DFT results

Within rev-vdW-DF2, an ultrathin sheet of ZnBi2Te4 [R-3m, No. 166] (2 layers) is found to have a computed Eg of 0.33 eV. Experiment gives Al0.25Ga0.75N (alloy) an optical gap of 4.2 eV (film, nanostructure, 10 K, approximate absorption edge, waveguide layer in GaN quantum dot heterostructure, photoluminescence excitation). AlGa3N4 [P-43m] was studied in PBE0, where its computed Eg equals 4.39 eV. Sr3CdIn2Al6Sb3 [P31m] was studied in PBE+rVV10L, where its computed Eg equals 0.00 eV. Experiment gives bulk SnTe (rock-salt, Fm-3m) a band gap of 0.3 eV (0 K, direct). Within LDA, the rock-salt SnTe(110) surface [Fm-3m, No. 225] (9.0 Å film) is found to have a computed Eg of 0.60 eV. Within r²SCAN, the (10-10) surface of Lu4IrCuZn2 [R-3m] (4.1 Å film) is found to have a computed Eg of 0.00 eV. Within r²SCAN, the Sn2CGe(100) surface [Pmn2_1, No. 31] (7.8 Å film) is found to have a computed Eg of 0.45 eV. Within TPSS, the NaSbO2(001) surface [C2/c, No. 15] (8.7 Å film) is found to have a computed Eg of 1.98 eV. In experiments on bulk Fe (Im-3m), the band gap is 0 eV (a metal, no gap). Within PBEsol, the bcc Fe(111) surface [Im-3m, No. 229] (8.2 Å film) is found to have a computed Eg of 0.00 eV.